Crystal & Symmetry & System & Functional & Remark & Result & experiment \\
\hline
Ca1 I1 P1 Zn1 & R3m, rhombohedral & - & HSE06@PBE & - & calculated direct gap Eg,dir 2.538 eV & - \\
Al1 O3 Sc1 & C2/m, monoclinic & - & DFT (PBE) & doubtful & CBM effective mass 1.44 mₑ & - \\
Nb1 O8 Ta2 W1 & C2/m, monoclinic & C2/m order & DFT (PBEsol) & - & DOS within ~0.4 eV of EF 0.453 states/eV per atom & - \\
TiTaGeSi3 & C2 & at 4.5 GPa & DFT (PBE) & - & DOS within ~0.2 eV of EF 0.260 states/eV per atom & - \\
Al3 Ga2 In2 Sb7 & I-4m2, tetragonal & - & DFT (PBEsol) & - & volume per atom 30.5 Å3/atom & - \\
Ge1 Mg1 N4 Si2 & I-4, tetragonal & at 8 GPa & DFT (PBEsol) & - & ΔV/V0 -5.124 % & - \\
C2 Ge2 Si3 Sn1 & P3m1, trigonal & - & rSCAN & - & DOS within ~0.2 eV of EF 0.095 states/eV per atom & - \\
ReSSe & - & sheet & r2SCAN meta-GGA & doubtful: the run may have ended in a false, metastable or unconverged electronic or spin state & DOS within ~0.2 eV of EF 0.974 states/eV per atom; in-plane ⟨Y2D⟩ 57.00 N/m & - \\
ScSbSe3 & - & sheet & r2SCAN meta-GGA & - & hole eff. mass (directional harmonic avg.) 0.417 mₑ & - \\
O4 Ru1 Ti1 & P21/c, monoclinic & +1% biaxial strain in the (010) plane & MACE-MPA-0 (machine-learned potential) & - & strain-induced change in total energy 2.439 meV per atom; mean in-plane stress σ∥ (positive = tensile) 3.858 GPa & - \\
O2 Si1 & P213, cubic & - & DFT (PBE) & - & volume per atom 15.8 Å3/atom & volume = 15.29 Å³/atom (diffraction) \\
P4 Sr3 & Fdd2, orthorhombic & - & DFT (PBEsol) & - & calculated band gap 0.81 eV & - \\
Hf2 Nb1 O6 & P-3m1, trigonal & -3.6% uniaxial strain along [0001], other dimensions held & DFT (PBE) & - & calculated band gap 0.00 eV & - \\
Cd1 Ce2 Pb1 Pt2 & Cm, monoclinic & +4.5% biaxial strain in the (001) plane & DFT (PBE) & - & lattice constant a 12.87 Å; length of lattice vector b 4.738 Å; c-axis length 5.234 Å; volumetric mass density 10.45 g/cm3; ⟨dNN⟩ 2.840 Å; shortest Ce–neighbor distance in the first coordination shell 2.766 Å & - \\
Ni1 Si1 & Pmmn, orthorhombic & - & DFT (PBEsol) & without LO-TO splitting & ω_max(Γ) 416 cm^-1 & Ni1 Si1 (Pnma): highest zone-centre phonon = 398 cm⁻¹ (film, Raman scattering at room temperature) \\
wurtzite AlN & P63mc & -1.6% biaxial strain in the (10-10) plane & r2SCAN+D3(BJ) & - & hole eff. mass (directional harmonic avg.) 0.691 mₑ; strain-induced change in total energy 7.188 meV per atom; mean in-plane stress σ∥ (positive = tensile) -7.077 GPa & - \\
Ge1 Si1 & Imm2, orthorhombic & - & PET-OMAD-S (machine-learned potential) & - & volume per atom 21.2 Å3/atom & - \\
perovskite BaZrS3 & Pnma & +2% biaxial strain in the (100) plane & DFT (PBEsol) & doubtful & mean clamped-ion dielectric constant 8.173; long-wavelength refractive index n∞ averaged over polarisation directions 2.859 & - \\
Zr2SiPb & Pmn21 & - & DFT (PBEsol) & - & volume per atom 20.7 Å3/atom & - \\
Al1 Ga1 La2 O6 & P4/mbm, tetragonal & - & DFT (PBE) & - & calculated band gap 3.58 eV & - \\
cubic BaSnO3 & - & +1.5% uniaxial strain along [110] & GW (G0W0@LDA) & - & calculated direct gap Eg,dir 2.700 eV & unstrained BaSnO3 (cubic perovskite, Pm-3m): smallest direct gap = 3.1 eV (single crystal, optical transmission) \\
C1 N2 Nb2 Ta1 & P3m1, trigonal & - & DFT (PBEsol) & - & volumetric mass density 10.39 g/cm3; ⟨dNN⟩ 2.213 Å; lattice constant a 2.963 Å; c-axis length 8.552 Å; mean distance between the tantalum site and the 6 closest atoms 2.234 Å & - \\
Fe1 Mn1 Ni1 Pt1 & Pmmm, orthorhombic & -0.8% biaxial strain in the (001) plane & MACE-MPA-0 (machine-learned potential) & - & strain-induced change in total energy 0.904 meV per atom; mean in-plane stress σ∥ (positive = tensile) -1.392 GPa & - \\
Al2 Ga1 In1 P4 & P3m1, trigonal & +3% biaxial strain in the (0001) plane & DFT (PBEsol) & - & volume per atom 22.5 Å3/atom & - \\